[GW (G0W0@PBE)] zinc-blende ZnS [F-43m], +1.5% [111] uniaxial strain: calculated lowest direct bandgap = 3.253 eV [experiment: unstrained ZnS (zincblende, F-43m): band gap = 3.66 eV (300 K)]
[HSE06@PBE] Li4NCl [R-3m], -1% (0001) biaxial strain: calculated lowest direct bandgap = 3.137 eV
[mBJ] CdS [P6_3mc]: calculated lowest direct bandgap = 2.649 eV [experiment: CdS (sphalerite, F-43m): band gap = 2.4 eV]
[DFT-PBE] ZnBe3O4 [I-42m], +1% (001) biaxial strain: calculated lowest direct bandgap = 4.445 eV
[HSE06@PBE] Nb2SrBa3O9 [P6_3/mmc], -2.25% (0001) biaxial strain: calculated lowest direct bandgap = 5.445 eV
[RPBE] AlInCu2O4 [C2/m], +1% (001) biaxial strain: calculated lowest direct bandgap = 0.833 eV
[PBEsol+D3(BJ)] BiSb3SeTe5 [Cm], -1% (001) biaxial strain: calculated lowest direct bandgap = 0.156 eV
[PBE0@PBE] 10H-SiC [P3m1]: calculated lowest direct bandgap = 4.811 eV [experiment: SiC (cubic, F-43m): smallest direct gap = 6.0 eV (300 K)]
[DFT-PBEsol] ordered Zr0.5Hf0.5O2 [P2_1/m], in the ZrTiO4 lattice: calculated lowest direct bandgap = 4.508 eV
[PBEsol0] ZrO2 [C2/m], in the TiO2 lattice: calculated lowest direct bandgap = 6.200 eV [experiment: unstrained ZrO2 (monoclinic, P21/c): smallest direct gap = 5.3 eV (electron energy loss spectroscopy)]
[DFT-r2SCAN] HgLi6Cl8 [Fm-3m]: calculated lowest direct bandgap = 2.802 eV
[PBE+D3] InGa2AlO6 [R3], -1.5% biaxial strain in the (0001) plane: calculated lowest direct bandgap = 3.051 eV
[HSE06@PBE] MgS [P63mc], -1% uniaxial strain along [1-100]: calculated lowest direct bandgap = 4.390 eV
[HSE06@PBE] BN [Fmm2], -3.6% biaxial strain in the (010) plane, other dimensions held: calculated lowest direct bandgap = 6.207 eV [experiment: BN (hexagonal (h-BN), P63/mmc): smallest direct gap = 6.45 eV (film, doped, 300 K, photocurrent excitation spectroscopy)]
[HSEsol] Cu2O [Pn-3m], -1.5% [111] uniaxial strain: calculated lowest direct bandgap = 2.035 eV [experiment: unstrained Cu2O (cuprite, Pn-3m): band gap = 2.17 eV]
[DFT-PBE] ZnO [P42/mnm], +2% uniaxial strain along [001], other dimensions held: calculated lowest direct bandgap = 0.749 eV [experiment: unstrained ZnO (hexagonal, P63mc): band gap = 3.35 eV]
[HSE06@PBE] HfNI, sheet: calculated lowest direct bandgap = 3.026 eV
[DFT-PBE] NbTaLi2O6 [R-3], +0.75% [0001] uniaxial strain: calculated lowest direct bandgap = 2.955 eV
[DFT (LDA)] ordered In0.5Sc0.5N [P3m1], +2% [1-100] uniaxial strain: calculated lowest direct bandgap = 1.504 eV
[DFT-PBE] Hf2YKO6 [Amm2]: calculated lowest direct bandgap = 4.497 eV
[DFT-PBEsol] Zr2PbSrO6 [I-42m], -1.5% (001) biaxial strain: calculated lowest direct bandgap = 3.419 eV
[DFT-PBEsol] HfAl2SrO6 [Imm2]: calculated lowest direct bandgap = 3.952 eV
[DFT-r2SCAN] Ga2S2Te [I4_1md]: calculated lowest direct bandgap = 2.592 eV
[DFT-PBEsol] La2Se2HI [Pmm2], +1% (100) biaxial strain: calculated lowest direct bandgap = 0.480 eV
[HSE06@PBE] HfSiO4 [P-3m1], pressurized to 2 GPa: calculated lowest direct bandgap = 5.389 eV
[PBE0@PBE] NbTaO5 [Pmm2], shear strain of +5.4% between the [010] and [100] directions: calculated lowest direct bandgap = 5.273 eV
[DFT-HSE06] Cd2Mg5O7 [C2/m], -1% (001) biaxial strain: calculated lowest direct bandgap = 4.145 eV
[GW (G0W0@PBE)] CaMg2AsBi [P3m1]: calculated lowest direct bandgap = 1.242 eV
[DFT-PBEsol] sinoite (Si2N2O), +2% (100) biaxial strain: calculated lowest direct bandgap = 4.711 eV
[DFT-PBE] AsTeCl, sheet: calculated lowest direct bandgap = 1.789 eV
[HSE06+D3(BJ)] ordered GaP0.5As0.5 [P3m1], in the In2PAs lattice: calculated lowest direct bandgap = 0.171 eV [experiment: GaP0.5As0.5 (alloy, F-43m): smallest direct gap = 2.04 eV (polycrystal, 1e+17 carriers per cm³, 300 K, electroreflectance)]
[DFT-PBE] Ga4AlP5 [I-4m2]: calculated lowest direct bandgap = 1.614 eV